First-principles data

| formula | space group | case | theory | remark | computed band gap [eV] | expt. |
|---|---|---|---|---|---|---|
| (100) CuAgF3 surface | Pnma | 11.1 Å thick film | HSE | doubtful: the cells may differ in a second way, such as a distortion that only some of them made, so their differences needn't come from the stated change | 2.81 | - |
| HfBa2S2Se2 | I4/mmm | - | r²SCAN+rVV10 | - | 0.96 | - |
| (101) ZnNi2Y3 surface | P4/mmm | 6.5 Å thick film | HSE | - | 0.00 | - |
| (010) TaSr2RbO5 surface | Immm | 12.5 Å thick film | HSE | - | 3.09 | - |
| ZnMg2Te3 | Cc | - | MVS | - | 3.42 | - |
| RhOsBaP2 | I-4m2 | - | HSEsol | - | 0.00 | - |
| VSn2S6 | R-3 | sheet, 1 layer | r²SCAN | - | 0.00 | - |
| (10-10) Co3Ta2Si surface | P63/mmc | 12.5 Å thick film | HISS | - | 0.00 | - |
| AlZn2Y2 | - | slab cut parallel to the (100) plane, around 10 Å in thickness, indices relative to the ordered structure's axes, outermost Y exchanged for Gd | HSE12s | - | 0.00 | - |
| (100) CrB-type GaSc surface | - | 4.0 Å thick film | HISS | - | 0.00 | - |
| Co2Ni | - | (001) film, about 10 Å thick ({100} on the underlying cubic axes), with Rh for the outermost Co | HSEsol | - | 0.00 | - |
| InCuPtMg | F-43m | - | HSEsol | - | 0.00 | - |
| AgIr2Mg6 | P-3m1 | - | HSE | - | 0.00 | - |
| Sn2CaTe3 | - | slab cut parallel to the (001) plane, around 13 Å thick, {110} surface in the parent cubic setting, substitutional Se on the outermost Te sites | HISS | - | 1.25 | - |
| (010) ZnRhCa surface | Pnma | 13.1 Å thick film | r²SCAN | - | 0.00 | - |
| TlHg | - | slab cut parallel to the (110) plane, ≈11 Å thick, Hg → Li substitution at the outermost Hg sites | HSE03 | - | 0.00 | - |
| Mg3Au2In | Pmc21 | - | r²SCAN | - | 0.00 | - |
| In4TeSe2S | P2/m | - | r²SCANh | - | 1.39 | - |
| CuHf6Te2 | - | slab cut parallel to the (10-10) plane, film thickness ~13 Å, plane indexed on the ordered lattice | r²SCAN | - | 0.00 | - |
| CuNaP6O16 | C2/m | - | PBEsol+U | - | 3.59 | - |
| (100) ZrBaN2 surface | P4/nmm | 8.3 Å thick film | r²SCAN | - | 1.80 | bulk ZrBaN2 (P4/nmm): band gap = 1.97 eV (polycrystal, optical absorption edge) |
| (001) PoSe3 surface | Im-3m | 14.7 Å thick film | HSE12s | - | 0.00 | - |
| ZnCuIrSr | R3m | - | r²SCAN+SOC | - | 0.00 | - |
| PtTe2 | P63mc | - | r²SCAN+rVV10 | - | 0.00 | PtTe2 (1T monolayer, P-3m1): band gap = 0.51 eV (monolayer, film, scanning tunneling spectroscopy) |
| (100) Ga3NPSb surface | Imm2 | 5.5 Å thick film | GGA-PBEsol | - | 0.00 | - |
| (110) GaCoMn surface | I4mm | 8.3 Å thick film | HSE | - | 0.00 | - |
| (10-10) Sn5NiY3 surface | P-62m | 6.6 Å thick film | LDA | - | 0.00 | - |
| In2Mg6Sr | P4/mmm | - | HSE | - | 0.00 | - |
| (110) AgCl surface | P42/mnm | 22.5 Å thick film | HISS | doubtful: the cells may differ in a second way, such as a distortion that only some of them made, so their differences needn't come from the stated change | 3.14 | bulk AgCl (Fm-3m): band gap = 3.2 eV (indirect) |
| CoPt3 | - | (111) film, about 11 Å thick, with Zn for the outermost Co | HSE | - | 0.00 | - |
| (11-20) Ga4HgAs4S surface | R3m | 4.0 Å thick film | HSE | doubtful: the cells may differ in a second way, such as a distortion that only some of them made, so their differences needn't come from the stated change | 2.30 | - |
| (110) BiCuBa surface | I41md | 10.0 Å thick film | HSE | - | 0.75 | - |